Computed values

TiWPS (space group P-6m2); PET-OMat-S (machine-learned potential) (remark: without LO-TO splitting); highest zone-center phonon 387 cm-1
barium niobium titanium oxide Ba2NbTiO6 (space group P4/mmm); LDA; density of states within about 0.2 eV of the Fermi level 0.189 states/eV per atom
zinc-blende CdS (space group F-43m); PBEsol; lattice constant a 5.833 Å; density 4.836 g/cm³; mean distance to the nearest neighbour 2.526 Å; shortest distance from Cd to another atom 2.526 Å [measured: a = 5.818 Å, density 4.82 g/cm³ (cubic)]
CsPbBr2Cl (space group P4/mmm), -1.6% equibiaxial strain in (100); WC; electron effective mass 0.19 m_e